Computed values

| formula | symmetry | system | expt. | theory | remark | volume per atom [Å³ per atom] |
|---|---|---|---|---|---|---|
| ZrSi3O8 | #10 | - | - | rigid-ion Morse (force field) | - | 9 |
| AlB5N4P2 | P3m1 | at 0.5 GPa | - | rev-vdW-DF2 | doubtful: the cell's symmetry or starting geometry may have kept it from a lower structure | 11 |
| Ge2C3 | R3m | -2.25% biaxial strain in the (0001) plane | - | r²SCAN+rVV10 | - | 11 |
| Sn2SeTe | R-3m | - | - | PET-OMat-S (machine-learned potential) | - | 30 |
| GeSnO4 | P63 | - | - | SevenNet-0 (machine-learned potential) | - | 21 |
| Nb4HfN5 | #139 | +0.75% uniaxial strain along [001] | - | MACE-MPA-0 (machine-learned potential) | - | 11 |
| Os | P63/mmc | +1.5% biaxial strain in the (0001) plane | unstrained Os (P63/mmc): volume = 13.99 Å³/atom (diffraction) | PET-OMat-S (machine-learned potential) | - | 15 |
| NiFe4 | #69 | -2% biaxial strain in the (001) plane | - | GGA-PBEsol | - | 11 |
| Pb3Si5 | #8 | - | - | GGA-PBEsol | - | 25 |
| NiPdPtFe | #47 | - | - | PET-OMat-S (machine-learned potential) | - | 14 |
| Zn3CdS2Te2 | #115 | - | - | CHGNet 0.3.0 (machine-learned potential) | doubtful: it relaxed to a cell whose proportions differ from the given one's by over 8% | 26 |
| AlScY2O6 | #187 | - | - | LDA | - | 12 |